DFT-r2SCAN predicts that TiSiO4 (Cmmm) (-1% biaxial strain in the (001) plane) has an energy relative to the unstrained cell of 3.119 meV/atom and a mean in-plane stress, positive in tension of -5.026 GPa.
PBE+U gives BeCu₃O₄ (P3m1, trigonal) a net moment of 0.00 μB per atom.
DFT-PBEsol predicts that LaYAl₂O₆ (R32, rhombohedral) (+2.4% biaxial strain in the (0001) plane) has a strain normal to the (0001) plane of -1.140 %.
SevenNet-l3i5 (machine-learned potential) predicts that NbW₃ (Fm3̄m, cubic) has a bulk modulus of 306 GPa.
PET-OMAD-S (machine-learned potential) gives Ba₃Si₂ (P4₃2₁2, tetragonal) a bulk modulus of 31 GPa.
PET-MAD-S 1.6 (machine-learned potential) predicts that PbCdGeS₄ (I4̄, tetragonal) has an energy of formation of -0.57 eV per atom.
HSE06@PBE gives B6N5P (Cm) (+2.4% biaxial strain in the (001) plane, other dimensions held) a calculated band gap of 2.87 eV.
optB88-vdW gives Ba₂ZrTiO₆ (P4/mmm, tetragonal) a calculated band gap of 2.21 eV. In the lab, Ba2ZrTiO6 (alloy, Pm-3m) shows a band gap of 3.3 eV (diffuse reflectance).
SevenNet-l3i5 (machine-learned potential) gives BaSrNb₂O₆ (P4/mmm, tetragonal) a shear modulus (Hill average) of 72.64 GPa, a Young's modulus (Hill average) of 190.5 GPa, an elastic constant C11 of 318.2 GPa, an elastic constant C12 of 94.85 GPa, an elastic constant C13 of 92.56 GPa and an elastic constant C33 of 316.2 GPa.
DFT-PBEsol gives face-centered cubic Cs a bulk modulus of 2 GPa. In experiments on Cs (phase not stated), the bulk modulus is 2.1 GPa (4 K).
DFT-PBE predicts that Tb₂NdMn₁₁B₄ (P6/mmm, hexagonal) has a volume of 13.2 Å³ per atom.
DFT-PBEsol predicts that Ba₂TiFeO₆ (P4/mmm, tetragonal) has a density of 6.504 g/cm³, a mean distance to the nearest neighbour of 2.102 Å, a lattice constant a of 3.949 Å, a lattice constant c of 7.768 Å and a mean distance from the Ba site to its 12 nearest neighbours of 2.777 Å.
DFT (LDA) predicts that CSiO4 (C2221) has a hole mass (harmonic mean over directions) of 1.816 m_e and a highest zone-centre vibration of the computed cell of 1235 cm⁻¹.
DFT-r2SCAN predicts that WAs₂ (C2/m, monoclinic) has a density of 10.84 g/cm³, a mean distance to the nearest neighbour of 2.544 Å, a lattice constant a of 9.079 Å, a lattice constant b of 3.351 Å, a lattice constant c of 7.715 Å and a β of the conventional cell of 119.4 °. As measured, WAs2 (C2/m) has a = 9.079, b = 3.318, c = 7.692 Å (on the paper's own axes).
DFT-PBE gives AlTaO4 (C2/m) (+3% shear strain between [010] and [001]) a mean distance to the nearest neighbour of 1.884 Å, a shortest distance from Al to its first shell of neighbours of 1.841 Å and a longest distance from Al to its first shell of neighbours of 2.006 Å.
rev-vdW-DF2 gives WMoO4 (P-6m2) (at 4 GPa) a lattice constant a of 2.812 Å, a lattice constant c of 9.571 Å, a density of 8.708 g/cm³, a mean distance to the nearest neighbour of 2.037 Å and a mean distance from the O site to its 3 nearest neighbours of 2.037 Å.
SevenNet-l3i5 (machine-learned potential) predicts that W₃Ni₂Al₄ (C222, orthorhombic) has an energy of formation of -0.01 eV per atom.
PET-OMAD-S (machine-learned potential) gives GaAlSb₂ (P4̄m2, tetragonal) an elastic constant C44 of 36.34 GPa, a Poisson's ratio (Hill average) of 0.257, a Vickers hardness (empirical estimate) of 4.190 GPa, a longitudinal speed of sound in a polycrystal of 4.162 km/s, a transverse speed of sound in a polycrystal of 2.380 km/s and an elastic Debye temperature of 256.8 K. When Al0.5Ga0.5Sb (alloy, F-43m) is measured, the Knoop hardness is 335 kgf/mm² (polycrystal).
DFT-PBEsol gives Sr2TiSnO6 (Fm-3m) (+1% uniaxial strain along [110]) an energy relative to the unstrained cell of 0.862 meV/atom and a uniaxial stress, positive in tension of 2.427 GPa.
PET-OMat-S (machine-learned potential) predicts that PbCdS₂ (P3m1, trigonal) has a volume of 30.8 Å³ per atom.
SevenNet-0 (machine-learned potential) predicts that Co₂PdSi₆ (I4/mmm, tetragonal) has a lowest optical phonon at the zone centre (negative if imaginary) of 55.99 cm⁻¹.
DFT-PBE gives Ru₂Ir₂Cu₃Al₇ (P4mm, tetragonal) (-1.2% biaxial strain in the (100) plane) a density of states within about 0.4 eV of the Fermi level of 0.291 states/eV per atom and a mean in-plane stress, positive in tension of -3.296 GPa.
PET-OMat-S (machine-learned potential) predicts that MnGa (P2₁3, cubic) has a volume of 14.0 Å³ per atom.
DFT-r2SCAN gives SnNiSbF7 (Cmcm) a net moment of 0.36 μB per atom.